Computed values

We ran PET-OMat-S (machine-learned potential) on Sc4Bi3Te (scandium bismuth telluride) in Cmmm and found that its V/N is 27.0 Å³ per atom.

When Zn8SeTe7 in R3m is calculated with r²SCAN, the m_e* is 0.17 mₑ.

When Cs2NaZnF6 (cesium sodium zinc fluoride) in Fm-3m (-0.5% biaxial strain parallel to (111)) is calculated with HSE03+SOC (remark: doubtful: the average over energy may be far from the value at the Fermi level itself, and can even change the other way), the density of states within about 0.2 eV of the Fermi energy is 0.871 states/eV per atom.

We ran HSE on LaMoN3 (lanthanum molybdenum nitride) in P21/m and found that its minimum distance from La to its nearest neighbors is 2.449 angstrom and its longest La–neighbour distance in the first coordination sphere is 2.533 angstrom.

When MgNdNi2P2 (magnesium neodymium nickel phosphide) in P-3m1 is calculated with HSE, the net magnetization is 0.55 μB per atom.

When Pr2Fe2O3Se2 in I4/mmm is calculated with GGA-PBEsol, the V/N is 15.4 Å³ per atom.

We ran MS2 on the Ru-Ir compound RuIr3 in Pm-3m and found that its density of states within about 0.2 eV of the Fermi energy is 0.894 states/eV per atom.

We ran WC on Cu3Au-type Pt3Sn and found that its computed E_gap is 0.00 eV.

When W3Se4 in R-3 is calculated with GGA-PBEsol, the formation energy is -0.35 eV atom⁻¹.

When tetragonal zircon BiVO4 in I41/amd is calculated with PET-OMAD-S+D3(BJ) (machine-learned potential), the V/N is 14.0 Å³ per atom. Measurements on BiVO4 (I41/amd) find a volume of 14.63 Å³/atom (diffraction).

When Cs3RbSe2 in P-4m2 is calculated with GGA-PBEsol, the m_e* is 0.32 mₑ.

When Al5NAs2Sb2 in Cm (at 1 GPa) is calculated with MS-B86bl, the density of states within about 0.2 eV of the Fermi energy is 0.071 states/eV per atom.